{"compound": "Sr3PbTe4", "space_group": "P4/mmm", "method": "PET-OMAD-S (machine-learned potential)", "lowest Γ-point phonon frequency excluding acoustic modes (imaginary reported as negative) [cm^-1]": 21.16}
{"compound": "Ba₅Ca", "space_group": "P4/mmm, tetragonal", "method": "PET-OMat-S (machine-learned potential)", "V/N [Å³ per atom]": 60.2}
{"compound": "FeRbS₂", "space_group": "C2/m, monoclinic", "method": "PBEsol", "largest local spin magnetic moment μ_spin [μ_B]": 2.437, "measured": "FeRbS2 (C2/c): ordered moment = 1.83 μB (for Fe, ordered moment quoted from Bronger and co-workers)"}
{"compound": "CdZn6S7", "space_group": "R3m", "system": "I substituting for S (site 4 of 7), 1 in 21", "method": "r2SCAN", "substitution energy [eV]": 2.91}
{"compound": "CuO", "space_group": "P4₂/mmc, tetragonal", "system": "germanium substitutional on copper, 1-in-16 replacement", "method": "GAM", "remark": "doubtful", "N(E) within ~0.4 eV of E_F [states/eV per atom]": 0.616}
{"compound": "K2NiF4-type Ca₂O₄Si", "system": "ruthenium substitutional on calcium, 1-in-10 replacement", "method": "PET-OMat-S (machine-learned potential)", "substitution energy [eV]": 8.47}
{"compound": "CHf₄N₃", "space_group": "P4/mmm, tetragonal", "system": "(110)-oriented surface, slab thickness = 11.3 Å", "method": "MS0", "N(E) within ~0.2 eV of E_F [states/eV per atom]": 0.268}
{"compound": "As₅Ga₅InP", "space_group": "Cm, monoclinic", "method": "r2SCAN", "conduction-band effective mass [m_0]": 0.05}
{"compound": "CrB-type ScSi", "system": "tantalum substitutional on scandium, 1-in-14 replacement", "method": "PET-OMat-S (machine-learned potential)", "substitution energy [eV]": 0.90}
{"compound": "Hf₆NO", "space_group": "R-3, rhombohedral", "system": "phosphorus substitutional on nitrogen, 1-in-4 replacement", "method": "SOGGA11", "N(E) within ~0.4 eV of E_F [states/eV per atom]": 0.491}
{"compound": "Ag₃Cu₃P₂S₈", "space_group": "P1, triclinic", "system": "cobalt substitutional on copper (site 2 of 3), 1-in-6 replacement", "method": "PBEsol", "substitution energy [eV]": 0.76}
{"compound": "F₆FeLiRa", "space_group": "P312, trigonal", "system": "neutral copper at an interstitial site, periodic cell with 27 atoms", "method": "PBEsol", "net spin magnetic moment per cell [μ_B]": 14, "largest local spin magnetic moment μ_spin [μ_B]": 3.837}